First-principles data

With HSE06, we obtain for Cu<sub>2</sub>Nd<sub>2</sub>O<sub>5</sub> [Pbam, orthorhombic] (remark: 4f levels left out) a computed E<sub>g</sub>^dir of 3.34 eV.
With HSE06, we obtain for Mn<sub>4</sub>Bi<sub>2</sub>O<sub>9</sub> [C2/c, monoclinic] a computed E<sub>g</sub>^dir of 2.05 eV, a crystallographic density D<sub>x</sub> of 7.09 g/cm³ and a ΔE vs. competing phases of 49 meV/atom.
Calculations on W<sub>2</sub>TaN<sub>5</sub> [Pca2<sub>1</sub>, orthorhombic] with r²SCAN yield a computed E<sub>g</sub>^dir of 0.74 eV.
Calculations on AuCa<sub>4</sub>Sb<sub>3</sub> [P-31m, trigonal] with r²SCAN yield a computed E<sub>g</sub>^dir of 0.65 eV.
Calculations on 3R-CrAgO<sub>2</sub> with r2SCAN+U yield a computed E<sub>g</sub>^dir of 2.52 eV. Experiment gives it a smallest direct gap of 2.9 eV (powder, diffuse reflectance).
With r2SCAN+U+rVV10, we obtain for WMn<sub>2</sub>O<sub>7</sub> [P2<sub>1</sub>, monoclinic] a computed E<sub>g</sub>^dir of 1.00 eV.
Calculations on GeReS<sub>3</sub> [P1, triclinic] with HSE06 yield a computed E<sub>g</sub>^dir of 1.61 eV and a bandgap calculated with spin–orbit coupling (SOC) of 1.55 eV.
Calculations on VMg<sub>5</sub>O<sub>6</sub> [R-3m, rhombohedral] with HSE06 yield a computed E<sub>g</sub>^dir of 3.33 eV.
Calculations on W<sub>2</sub>Mg<sub>3</sub>H<sub>18</sub> [R-3c, rhombohedral] with r2SCANh yield a computed E<sub>g</sub>^dir of 5.42 eV, a crystallographic density D<sub>x</sub> of 4.05 g/cm³ and a ΔE vs. competing phases of -4 meV/atom.
Calculations on Sr2LaMnGeF5 [P63mc, No. 186] with r2SCAN+U yield a computed E<sub>g</sub>^dir of 1.06 eV.
With r²SCAN, we obtain for MgBa<sub>2</sub>Te<sub>3</sub> [Pnma, orthorhombic] a computed E<sub>g</sub>^dir of 1.97 eV.
Calculations on TiPtBiO<sub>6</sub> [C2, monoclinic] with HSE06+D3 yield a computed E<sub>g</sub>^dir of 2.22 eV and a crystallographic density D<sub>x</sub> of 8.94 g/cm³.
Calculations on ordered Ge<sub>0.25</sub>Si<sub>0.75</sub> [C222<sub>1</sub>, orthorhombic] with r²SCAN yield a computed E<sub>g</sub>^dir of 0.86 eV.
With r²SCAN, we obtain for SnCr<sub>2</sub>BaS<sub>5</sub> [P-1, triclinic] a computed E<sub>g</sub>^dir of 1.04 eV.
With HSE06, we obtain for Sr3SnSe4 [Pm-3m] a computed E<sub>g</sub>^dir of 0.83 eV and a bandgap calculated with spin–orbit coupling (SOC) of 0.51 eV.
Calculations on FeCuO<sub>2</sub> [P3m1, trigonal] with r2SCAN+U yield a computed E<sub>g</sub>^dir of 0.58 eV.
With HSE06, we obtain for MgSiO3 [C2/m] a computed E<sub>g</sub>^dir of 6.88 eV. Measurements on MgSiO3 (enstatite, Pbca) find a band gap of 8.8 eV (300 K, normal-incidence specular reflectance).
Calculations on cubic Ca<sub>2</sub>Si with HSEsol yield a computed E<sub>g</sub>^dir of 1.00 eV and a crystallographic density D<sub>x</sub> of 1.99 g/cm³. As measured, Ca2Si (Pnma) has a band gap of 0.9 eV (298 K, from conductivity slope or optical absorption edge, not stated which) and a density of 2.12 g/cm³ (X-ray density).
With HSE06, we obtain for GaHg<sub>2</sub>LiS<sub>4</sub> [I-4, tetragonal] a computed E<sub>g</sub>^dir of 2.16 eV.
Calculations on ZrP<sub>2</sub>S<sub>6</sub> [C2/m, monoclinic] with HSE06 yield a computed E<sub>g</sub>^dir of 1.76 eV.
Calculations on C4P2F12 [P-1] with r2SCAN+rVV10 yield a computed E<sub>g</sub>^dir of 4.34 eV.
Calculations on In2MoO6 [P42/mnm] with HSE06 yield a computed E<sub>g</sub>^dir of 2.32 eV.
Calculations on TaFe<sub>2</sub>Ca<sub>2</sub>N<sub>5</sub> [Pca2<sub>1</sub>, orthorhombic] with r²SCAN yield a computed E<sub>g</sub>^dir of 0.87 eV.
Calculations on Os<sub>2</sub>Ti<sub>3</sub>O<sub>10</sub> [P4<sub>2</sub>/mnm, tetragonal] with r2SCAN+U yield a computed E<sub>g</sub>^dir of 0.45 eV.